DFT results

CoNiCu (space group Imm2), +3% biaxial strain in the (100) plane by WC => net magnetic moment 0.76 μB/atom
La<sub>4</sub>Mn<sub>3</sub>NiSi<sub>4</sub> (space group Pmm2) by PBEsol => net magnetic moment 0.25 μB/atom
MnFeAl<sub>2</sub>Sn<sub>2</sub> (space group P-4m2), -3.6% biaxial strain in the (001) plane by AM05 => net magnetic moment 0.42 μB/atom
FeIr<sub>3</sub> (space group Pm-3m) by PBEsol (remark: not the ground state) => net magnetic moment 0.77 μB/atom
VSnS<sub>2</sub>Se<sub>2</sub>, isolated sheet, on the lattice of TaSnS2Se2 by WC => net magnetic moment 0.13 μB/atom
VAu<sub>4</sub> (space group I4/m), -2.4% biaxial strain in the (110) plane by PBEsol => net magnetic moment 0.38 μB/atom; vs expt.: unstrained VAu4 (Ni4Mo type, I4/m): saturation moment per atom 0.184 μB
VWO<sub>5</sub> (space group Pmn2<sub>1</sub>), at 6 GPa by TPSS => net magnetic moment 0.11 μB/atom
Pd3Co3GeSi2 (space group P-6) by PBEsol => net magnetic moment 0.20 μB/atom
FeCo3 (space group Pmm2) by PBE => net magnetic moment 1.85 μB/atom
tetragonal SRO (space group I4/mcm) by PBE => net magnetic moment 0.36 μB/atom; vs expt.: SrRuO3 (GdFeO3-type orthorhombic perovskite, Pnma): saturation moment per atom 0.32 μB (approximate)
barium iron tantalate (space group P4/mmm), -3% biaxial strain in the (001) plane, other dimensions held by rev-vdW-DF2+U (remark: not the ground state) => net magnetic moment 0.50 μB/atom
Mn<sub>5</sub>Co<sub>4</sub>Pd (space group P4/mmm) by revTPSS => net magnetic moment 2.12 μB/atom
Gd<sub>6</sub>Cd<sub>22</sub>Al (space group Fm-3m) by PBE+U => net magnetic moment 1.55 μB/atom
Ba2MgIrO6 (space group Fm-3m), at 20 GPa by SCAN (remark: not the ground state) => net magnetic moment 0.00 μB/atom
Co<sub>7</sub>Ge<sub>2</sub>Si<sub>2</sub> (space group P3m1), +2% biaxial strain in the (10-10) plane by LDA => net magnetic moment 0.09 μB/atom
pyrochlore Y<sub>2</sub>Mn<sub>2</sub>O<sub>7</sub>, spins ferromagnetic by LDA (VWN)+U => net magnetic moment 0.55 μB/atom; vs expt.: Y2Mn2O7 (Fd-3m): saturation moment per atom 0.4818 μB (powder, 5 K, magnetization versus field)
Ca<sub>5</sub>Co<sub>2</sub>Cd (space group I4/mcm) by PBE => net magnetic moment 0.25 μB/atom
Mn<sub>2</sub>AsPS<sub>6</sub>, isolated sheet, +3% biaxial strain in its plane by LDA => net magnetic moment 0.80 μB/atom
Rb<sub>3</sub>VO<sub>3</sub> (space group P2<sub>1</sub>/c) by PBE+U => net magnetic moment 0.00 μB/atom
CoFe (space group P2<sub>1</sub>/m) by PBEsol => net magnetic moment 2.15 μB/atom; vs expt.: CoFe (CuZn type, Pm-3m): saturation moment per atom 2.35 μB (0 K, ordered state)
Ba<sub>2</sub>NiCl<sub>4</sub>I<sub>2</sub> (space group I4/mmm) by PBEsol => net magnetic moment 0.22 μB/atom
gurimite (barium orthovanadate) by PBE+U => net magnetic moment 0.00 μB/atom
Cr2SbTe (space group P-6m2) by r2SCAN => net magnetic moment 1.70 μB/atom
VPt2Se4Te2 (space group P-3m1), at 4 GPa by vdW-DF-cx => net magnetic moment 0.16 μB/atom